{"compound": "InBPSb", "space_group": "P3m1, No. 156", "method": "PET-OMAD-S (machine-learned potential)", "elastic stiffness c44 [GPa]": 31.75, "Poisson's ratio from the Hill-averaged bulk and shear moduli": 0.258, "Vickers hardness predicted by an empirical model [GPa]": 6.427, "vL (polycrystal) [km s⁻¹]": 4.919, "polycrystalline shear wave velocity [km s⁻¹]": 2.808, "elastic Debye temperature θD [K]": 334.6}
{"compound": "SiC", "space_group": "Cmmm, No. 65", "method": "DFT (LDA)", "calculated E_gap [eV]": 0.00, "expt.": "SiC (4H, P63mc): band gap = 3.26 eV (below 5 K)"}
{"compound": "zinc-blende AlAs", "space_group": "F-43m", "system": "-3% uniaxial strain along [110]", "method": "DFT (LDA)", "elastic strain energy [meV per atom]": 7.289, "uniaxial normal stress (compression negative) [GPa]": -3.511}
{"compound": "Pd", "system": "-3% biaxial strain in the (001) plane", "method": "DFT-PBEsol", "average volume per atom [Å3/atom]": 14.3, "expt.": "unstrained Pd (Fm-3m): volume = 14.71 Å³/atom (diffraction)"}